LiNbO3 (C2/m), +1% biaxial strain in the (001) plane by HSE06@PBE => calculated band gap 5.62 eV; vs measured: unstrained LiNbO3 (R3c): optical gap = 3.78 eV (single crystal, indirect, non-reduced crystal, optical absorption)
Sb₂ScAlO₆ (C2/m, #12), on the lattice of Sb2FeAlO6 by DFT (r2SCAN) => calculated band gap 1.89 eV
Hf3TiO8 (Cmmm) by hybrid DFT (HSE06) => calculated band gap 3.22 eV
Li₂PbSn (P4/mmm, #123), +3% uniaxial strain along [110] by rVV10 => calculated band gap 0.00 eV
half-Heusler MgCuBi, +0.75% biaxial strain in the (110) plane by DFT (r2SCAN) => calculated band gap 0.00 eV
GdYBr₆, freestanding sheet, +1% biaxial strain in its plane by DFT (PBE) => calculated band gap 2.33 eV
alpha-SnSe (Pnma) by GW (G₀W₀@PBE) => calculated band gap 0.80 eV; vs measured: band gap = 0.9 eV (orthorhombic GeS type)
hollandite-type RbRu₄O₈, +1.2% biaxial strain in the (001) plane by DFT (PBE) => calculated band gap 0.00 eV
FePI (Pmn2₁, #31) by revPBE => calculated band gap 0.21 eV
Rb₂CuSbCl₆ (P-3m1, #164), at 1.5 GPa by revPBE => calculated band gap 1.81 eV
GaInBN₃ (P3m1, #156) by GW (G₀W₀@PBEsol) => calculated band gap 1.60 eV
Ga₄PAs₃ (Pc, #7), +3% biaxial strain in the (010) plane, other dimensions held by PBE0 => calculated band gap 1.78 eV; vs measured: Ga4PAs3 (alloy, F-43m): band gap = 1.72 eV (film, photoluminescence)
WO₃ (P4/nmm, #129) by hybrid DFT (HSE06) => calculated band gap 1.68 eV; vs measured: WO3 (P21/c): band gap = 2.62 eV
Pb₄SSe₂Te (Pm, #6) by DFT (LDA) (remark: doubtful: the gap is so narrow that the bands may be crossed or inverted) => calculated band gap 0.05 eV
cubic RbMgF₃ by GW (G₀W₀@PBE) => calculated band gap 10.86 eV
TaMo3S6Se2 (Pm), +2% biaxial strain in the (001) plane by BLYP => calculated band gap 0.00 eV
SnO, sheet, -1.6% biaxial strain in its plane by DFT (PBE) => calculated band gap 2.41 eV
MgZnO₂ (R3m, #160), at 2 GPa by HSE06@PBE => calculated band gap 3.51 eV; vs measured: MgZnO2 (alloy, P63mc): band gap = 4.5 eV (film)
Cu2ZnGeTe4 (I-42m), +2% biaxial strain in the (100) plane, other dimensions held by DFT (PBE) => calculated band gap 0.00 eV
Ba₂Zr₆BCl₁₇ (I4/m, #87), +2.4% biaxial strain in the (110) plane, other dimensions held by DFT (PBEsol) => calculated band gap 1.06 eV
KNaCo₄Se₄ (C2/m, #12), -1.5% biaxial strain in the (001) plane by DFT (PBE) => calculated band gap 0.00 eV
ScInN₂ (R-3m, #166) by HSEsol => calculated band gap 3.01 eV
Cd₈Se₅Te₃ (P3m1, #156), -3% biaxial strain in the (0001) plane, other dimensions held by DFT (PBE) => calculated band gap 0.24 eV
Al₂PAs (R3m, #160), -1% biaxial strain in the (0001) plane by PBE0@PBE => calculated band gap 2.60 eV